DFT results

Crystal; Space group; Case; experiment; Functional; Remark; E_f [eV atom⁻¹]
CsCl-type AlIr; -; -; formation enthalpy = -185.5 kJ/mol (powder, direct synthesis calorimetry); DFT (PBEsol); -; -0.9
BiSnPdAu; P3m1; -; -; DFT (PBEsol); -; -0.3
AlGaO3; R32; 12% unlike-species pairs, R32 ordering; -; DFT-LDA; doubtful: it includes the strain energy of another functional's geometry; -2.9
Ga2Y; P6/mmm; -; formation enthalpy = -204.3 kJ/mol (powder, high-temperature direct synthesis calorimetry); DFT-LDA; -; -0.7
ordered Ge0.9Sn0.1; R3m; -; -; revTPSS; doubtful: it includes the strain energy of another functional's geometry; 0.0
VCo2Sr2F12; P-1; -; -; PBE+U; -; -3.2
BaZnAsI; Pmm2; -; -; DFT (PBEsol); -; -0.8
V2Pb2Te5; P-3m1; -; -; rSCAN; doubtful: it includes the strain energy of another functional's geometry; -0.4
V3HfO8; P2/m; -; -; DFT (PBE); -; -2.5
Al3Ga2BN6; P3m1; -; -; PET-OMAD-S (machine-learned potential); -; -1.0
ZrS2; Pca21; -; ZrS2 (hexagonal, P-3m1): formation enthalpy = -577.4 kJ/mol (298 K); DFT (PBEsol); -; -1.5
Mo2SeTe3; P-3m1; P-3m1 order with 5% unlike pairs; -; rev-vdW-DF2; -; -0.3